Computed values

LDA predicts that Sc2InGaO6 [R3] has a hole conductivity effective mass (directional harmonic mean) of 1.962 mₑ. In the lab, NiSi (Pnma) shows a work function of 4.84 eV (approximate value). WC gives the B20 NiSi (001) surface (film thickness 9.0 Å) a work function of 4.8 eV. r2SCAN0 predicts that a neutral H interstitial in ScAl2N3 [P-3m1] (36-atom cell) has a calculated energy separation between the highest filled and lowest empty states of 1.431 eV and a largest local magnetic moment (spin contribution) of 0.208 μB. MACE-MPA-0 (machine-learned potential) gives the NaMnF$_4$ (001) surface [P2$_1$/c] (film thickness 8.4 Å) a surface energy σ of 0.4 J/m². r²SCAN gives In3NPAs [Cm] a shortest interatomic distance d$_{min}$ of 2.175 Å. PET-OMat-S (machine-learned potential) predicts that PdAu [P$\bar{6}$m2] has a V/N of 17 Å^3/atom. r²SCAN gives a (001) film of Ti2Ag (about 12 Å thick, with Zr for the outermost Ti) a DOS within ~0.2 eV of E$_F$ of 0.964 states/eV per atom. PBE predicts that a neutral Si-site vacancy (VSi) (site 2 of 7) in Sn$_5$Si$_7$ [P3m1] (supercell size: 36 atoms, chemical potential limit: Sn-rich) has an E$_f$ of 1.7 eV. PBE predicts that the chalcopyrite Ga$_{0.5}$Al$_{0.5}$P (110) surface (film thickness 3.9 Å) has a conduction band minimum below the vacuum level of 3.8 eV. In experiments on Al2O3 (amorphous), the electron affinity is 3 eV. PBEsol predicts that the θ-Al$_2$O$_3$ (100) surface [C2/m] (film thickness 17.2 Å) has a conduction band minimum below the vacuum level of 2.6 eV. Experiment gives HfSi (Pnma) a volume of 16.97 Å³/atom (diffraction). PET-OMat-S (machine-learned potential) predicts that FeB-type HfSi has a V/N of 17 Å^3/atom. PBEsol predicts that CaCdC$_2$O$_6$ [R$\bar{3}$] has a highest Γ-point phonon frequency of the simulation cell of 1409 1/cm and a CaCO$_3$–CdCO$_3$ mixing energy (R$\bar{3}$c endmembers as reference) of -0.700 meV/atom. PET-OMAD-S (machine-learned potential) predicts that InGa2Al2P5 [Imm2] has a shear modulus (VRH average) of 39.28 GPa, a VRH Young's modulus of 100.7 GPa, a Poisson's ratio (Voigt–Reuss–Hill average) of 0.282, an empirical-model Hv of 5.931 GPa, a v$_L$ (polycrystal) of 5.974 km/s and a shear sound speed (polycrystalline) of 3.294 km/s. LDA gives a neutral Se interstitial in 1T-TiSe2 [P-3m1] (27-atom cell, Ti-rich) (remark: doubtful: it includes the strain energy of another functional's geometry) an E$_f$ of 3.9 eV. LDA gives 1T-Nb$_2$CS$_2$ a DOS within ~0.2 eV of E$_F$ of 0.262 states/eV per atom. BLYP gives Sr2HgSn [I4/mmm] a V/N of 35 Å^3/atom. PET-OMAD-S (machine-learned potential) gives the HfSnS$_4$ (110) surface [Imma] (film thickness 10.2 Å) a surface energy σ of 0.5 J/m². PET-MAD-S 1.6 (machine-learned potential) predicts that ordered Ga$_{0.25}$Al$_{0.75}$N [P3m1] has a V/N of 11 Å^3/atom. RPBE gives a substitutional Na impurity at the Sr site (NaSr) in SrAl$_4$ [I4/mmm] (1 out of 5) a DOS within ~0.4 eV of E$_F$ of 0.278 states/eV per atom. CHGNet 0.3.0 (machine-learned potential) predicts that the InAl$_2$Sb$_3$ (11$\bar{2}$0) surface [P3m1] (film thickness 6.7 Å) has a surface energy σ of 0.3 J/m². When AgCrS2 (R3m) is measured, the ordered moment is 2.66 μB (for Cr, 1.5 K, neutron powder diffraction). r²SCAN predicts that AgCrS$_2$ [R3m] has a largest local magnetic moment (spin contribution) of 3.048 μB. PBE predicts that BaSrSb6 [P4/mmm] has a V/N of 31 Å^3/atom. PBE0@PBE gives a neutral Ge interstitial (Ge$_{i}$) in ZnGeO$_3$ ilmenite (40-atom supercell) a calculated energy separation between the highest filled and lowest empty states of 2.124 eV. CHGNet 0.3.0+D3(BJ) (machine-learned potential) gives a sheet of 4H-SnSe2 [P63mc] (1 layer) a cleaving energy of 0.4 J/m². Experimentally, undoped KFeS2 (C2/c) has a band gap of 0.35 eV. PBE0 predicts that a substitutional Sb impurity at the S site (SbS) in KFeS$_2$ [C2/c] (1 out of 16) has a calculated widest band gap in the vicinity of the Fermi level of 1.767 eV, a calculated energy separation between the highest filled and lowest empty states of 1.767 eV and a largest local magnetic moment (spin contribution) of 3.554 μB. PBEsol gives Rb2KAsCl3F3 [Fmm2] a V/N of 25 Å^3/atom. PBE+D3(BJ) gives a sheet of InTe [R3m] (2 layers) a mean NN distance of 2.815 Å, a height difference Δz between the highest and lowest atoms of 14.29 Å and an average interlayer distance d of 8.703 Å. r²SCAN gives the zincblende SnC (110) surface (hydrogen-terminated film, 8.9 Å thick) an ionization potential (IP) of 4.7 eV. PBEsol predicts that ordered In$_{0.25}$Al$_{0.25}$Ga$_{0.5}$ [Pmmm] has a DOS within ~0.4 eV of E$_F$ of 0.426 states/eV per atom. MACE-MPA-0 (machine-learned potential) gives the (010) surface of TiSi [Cmmm] (8.3 Å film) a surface energy σ of 1.2 J/m². PBEsol gives Bi substituting for Ti in Li2TiSiO5 [P4/nmm] (1 in 4) (remark: doubtful) a substitution energy of 7.7 eV. PET-MAD-S 1.6 (machine-learned potential) gives a neutral Cu vacancy (5-fold site) in SrCu2Sb2 [P4/nmm] (30-atom cell, from the pure elements) an E$_f$ of 0.0 eV.